Simulation summary

crystal	space group	system	measured	theory	result
AlTiN2	P4/mmm	-	-	DFT-r2SCAN	magnetization M 0.00 Bohr magnetons per atom
Sr5Bi2Te2S6	P-3m1	-	-	DFT-HSE06	calculated minimum direct band gap 1.60 eV
TaCu3Te2Se2	Cmm2	-	-	r2SCAN+rVV10	formation energy -0.43 eV atom⁻¹
Ga3NiCa2	Cm	-	-	DFT-r2SCAN	magnetization M 0.00 Bohr magnetons per atom
Co9YSi4	I4/mcm	-	net moment 0.114 μB/atom (roughly, at 2 K, from an Arrott plot of magnetisation, on a polycrystal)	DFT-r2SCAN	max. atomic moment 1.65 μ_B; saturation magnetization 0.69 T; magnitude of the spin polarisation of the Fermi-level density of states 58 %; energetic preference for ferromagnetism over the lowest-lying alternative ordering 21 meV per magnetic atom
HfSi2O6	C2/c	-	-	DFT-r2SCAN	shear modulus μ 62 GPa; Young's modulus E 155 GPa
FeInB2O6	R-3	(10-14) slab	-	r2SCAN+U	surface energy γ 0.88 J/m^2
CdGe2O5	P-1	-	-	r2SCAN+rVV10	formation energy -1.77 eV atom⁻¹
TaSi	Immm	-	-	DFT-r2SCAN	volume per atom 16.4 Å³/atom
V2Cr2C3	Cmcm	(131) surface	-	DFT-r2SCAN	surface energy γ 2.18 J/m^2
SnGe2Si	I-42d	-	-	DFT-r2SCAN	formation energy 0.04 eV atom⁻¹
Sc2Ba2O5	Ima2	-	-	diffusion Monte Carlo on cohesion (with LDA's fixed nodes)	DMC cohesive energy 6.27 eV atom⁻¹